Computed values

A (11-20) slab of magnesium palladium antimonide Mg2Pd3Sb [#164] (4.5 Å film) was studied in PET-MAD-S 1.6 (machine-learned potential), where its surface energy per unit area equals 0.93 J m-2.
Within r2SCAN+SOC, a (11-20) slab of yttrium carbide Y3C2 [#166] (9.0 Å film) is found to have a surface energy per unit area of 1.57 J m-2.
the Sn4PSe3(1 0 0) surface [#139] (5.8 Å film) was studied in HSE (remark: doubtful: it includes the strain energy of another functional's geometry), where its surface energy per unit area equals 0.12 J m-2.
the In3Se2S2(1 1 0) surface [#12] (7.4 Å film) was studied in GGA-PBEsol, where its work function φ equals 5.03 eV.
Neutral H in an interstitial position in intermetallic Nb3W5 [#229] (32-atom cell) was studied in HSE, where its density of states within about 0.4 eV of the Fermi energy equals 0.391 states/eV per atom.
Within LDA, the (010) surface of Mg3Zn3S5Se [Cm] (5.9 Å film) (remark: doubtful: it includes the strain energy of another functional's geometry) is found to have a surface energy per unit area of 0.71 J m-2.
the hafnium oxide Hf4O5 [#87] was studied in MACE-MPA-0 (machine-learned potential), where its V/N equals 12.3 A^3/atom.
Within BEEF-vdW, a neutral Al-site vacancy (13-fold site) in intermetallic CoAl3 [#63] (24-atom cell, Co-rich) (remark: doubtful: it includes the strain energy of another functional's geometry) is found to have an E_form of 1.23 eV.
CaIrO3 [Cmcm] was studied in MACE-MPA-0 (machine-learned potential), where its V/N equals 11.6 A^3/atom. In the lab, CaIrO3 (Cmcm) shows a volume of 11.29 Å³/atom (2 K, diffraction).
A (11-20) slab of calcium mercury iodide CaHgI2 [#166] (19.7 Å film) was studied in HSEsol, where its calculated min. direct gap equals 3.868 eV.
the barium bismuth oxide BaBi2O6 [#70] was studied in r2SCAN+rVV10, where its CBM effective mass equals 0.44 m_e.
Within r²SCAN, a (1 0 0) slab of lanthanum ruthenium germanide LaRu2Ge2 [#139] (4.3 Å film) is found to have a density of states within about 0.2 eV of the Fermi energy of 0.981 states/eV per atom.
the strontium tin arsenide SrSn2As2 [#166] was studied in r²SCAN, where its a-axis length equals 4.242 Å and its lattice constant c equals 26.97 Å. Experimentally, it has a = 4.204, c = 26.726 Å (diffraction).
Within SevenNet-l3i5+D3(BJ) (machine-learned potential), a (1 0 1) slab of sodium thallium oxide NaTlO2 [#141] (8.5 Å film) is found to have a surface energy per unit area of 0.78 J m-2.
A neutral Sb-site vacancy in yttrium antimonide Y5Sb3 [#193] (32-atom cell, Sb-rich) was studied in GGA-PBEsol, where its E_form equals 4.23 eV.
Within GGA-PBEsol, the (100) surface of GdMn2Si2 [I4/mmm] (7.7 Å film) is found to have a surface energy per unit area of 2.25 J m-2.
Within r2SCAN+D3(BJ)-ATM, F substituting for P in MoP [P3m1] (1 in 18) is found to have a density of states within about 0.4 eV of the Fermi energy of 0.442 states/eV per atom.
A neutral Cd interstitial in K4CdCl6 [R-3c] (44-atom cell) was studied in r²SCAN, where its largest host-atom relaxation distance equals 1.858 Å.
Within GGA-PBEsol, a neutral S-site vacancy in Sc2SeS [#194] (32-atom cell) (remark: doubtful: the average over energy may be far from the value at the Fermi level itself, and can even change the other way) is found to have a density of states within about 0.4 eV of the Fermi energy of 0.467 states/eV per atom.
A neutral O-site vacancy (next to 1 Hf and 1 Mn) in barium hafnium manganese oxide Ba3Hf2MnO9 [#164] (30-atom cell) was studied in HSE, where its average outward movement of the atoms coordinating the defect site equals 0.189 Å and its largest host-atom relaxation distance equals 0.270 Å.
intermetallic MgSc2Pd3 [#164] was studied in vdW-DF3-opt1, where its density of states within about 0.4 eV of the Fermi energy equals 0.585 states/eV per atom.
Within r2SCAN+D3(BJ)-ATM, AlPSiS [#156] is found to have a CBM effective mass of 0.54 m_e.
KNbO3 (potassium metaniobate) [#6] was studied in GGA-PBEsol, where its calculated largest spacing between adjacent energy levels near the Fermi level equals 1.566 eV and its calculated gap between the highest occupied and lowest unoccupied levels equals 1.566 eV.
Within r²SCAN, substitutional Ti on the La site in lanthanum aluminum tungsten oxide LaAlWO6 [#149] (1 in 6) is found to have an energy of substitution of 4.21 eV.